Computed values

compound & symmetry & system & method & result & measured \\
\hline
ordered In$_{0.5}$Sc$_{0.5}$N & #115 & - & PET-OMat-S (machine-learned potential) & average volume per atom 15.4 Å^3/atom & - \\
Y3PbS4 & Pm-3m & - & DFT (LDA) & longitudinal sound velocity v$_{l}$ (polycrystalline) 5.123 km/s; transverse wave speed c$_{T}$ in a polycrystalline solid 2.776 km/s; Debye temperature from elastic constants 333.8 K & - \\
w-BN & #186 & - & r2SCAN+D3(BJ) & calculated energy band gap 5.73 eV & BN (phase not stated): band gap = 6.4 eV (300 K, indirect) \\
PbF2 & Fm-3m & at 5 GPa & PET-OMAD-S (machine-learned potential) & average volume per atom 16.1 Å^3/atom & PbF2 (Fm-3m) at ambient pressure: volume = 17.38 Å³/atom (diffraction) \\
Nb3Sb & Pm-3n & -3.6% uniaxial strain along [001] & DFT (PBEsol) & volumetric mass density 9.422 g/cm^3; nearest-neighbor distance averaged over all atoms 2.654 angstrom; shortest Nb–X distance (X in the first shell) 2.524 angstrom; longest Nb bond length in the first coordination shell 3.219 angstrom; mean strain normal to the load axis 0.975 % & unstrained Nb3Sb (β-W, Pm-3n): density = 8.83 g/cm³ \\
ZrVC2 & P4/mmm & - & DFT (PBEsol) & K$_{0}$ 258 GPa & - \\
CaGeN$_{2}$ & #166 & - & DFT (PBEsol) & calculated smallest direct gap 1.711 eV & - \\
scheelite SrWO$_{4}$ & #88 & - & DFT (LDA) & average volume per atom 13.9 Å^3/atom & - \\